{"compound": "AlSc₃O₆", "space_group": "No. 8", "system": "+0.8% uniaxial strain along [010]", "method": "PBE", "remark": "doubtful", "directionally averaged hole effective mass (harmonic mean) [m0]": 2.598}
{"compound": "Al4PAs3", "space_group": "P-4m2", "method": "PBE+D3(BJ)", "B_0 [GPa]": 76}
{"compound": "MnHgSSe", "space_group": "No. 160", "system": "on the lattice of CdMnSSe", "method": "LDA", "magnetization M [μB/atom]": 0.87}
{"compound": "AuTeI", "space_group": "P21/c", "method": "PBE0@PBE", "computed energy gap [eV]": 1.90, "experimental value": "optical gap 0.9 eV (approximate value, spectral reflectance)"}
{"compound": "Sn₂CoFe", "space_group": "No. 4", "method": "LDA", "density of electronic states g(E) within roughly 0.2 eV on either side of the Fermi level [states/eV per atom]": 0.771, "near-E_F spin polarization [%]": -55.76, "largest on-site spin moment [μB]": 1.396}
{"compound": "chalcopyrite copper gallium diselenide", "system": "-0.75% biaxial strain in the (001) plane", "method": "LDA", "computed energy gap [eV]": 0.20, "experimental value": "unstrained CuGaSe2 (chalcopyrite, I-42d): band gap 1.73 eV (low temperature)"}
{"compound": "MgAg2La", "space_group": "Fm-3m", "method": "vdW-DF-C09", "minimum optical phonon frequency ω_min at the Γ point (imaginary modes negative) [cm^-1]": 74.88}
{"compound": "Sn2GeSi7", "space_group": "R3m", "method": "PBEsol", "density of electronic states g(E) within roughly 0.2 eV on either side of the Fermi level [states/eV per atom]": 0.093}
{"compound": "marinite FeLi₂S₂O₈", "method": "PBE+U", "largest on-site spin moment [μB]": 3.770, "experimental value": "ordered moment 3.23 μB (for Fe, 1.85 K, neutron powder diffraction)"}
{"compound": "TiNbC2", "space_group": "P63mc", "method": "r2SCAN", "density of electronic states g(E) within roughly 0.2 eV on either side of the Fermi level [states/eV per atom]": 0.436}
{"compound": "lithium metathioborate", "space_group": "No. 160", "method": "PBE", "remark": "without LO-TO splitting", "highest Γ-point phonon frequency [cm^-1]": 928}
{"compound": "SnZrPb₂O₆", "space_group": "No. 123", "method": "PBE", "theoretical density [g/cm³]": 8.323, "average nearest-neighbor distance [Å]": 2.237, "cell parameter a [Å]": 4.172, "c lattice constant [Å]": 8.257, "mean distance between the lead site and the 12 closest atoms [Å]": 2.940}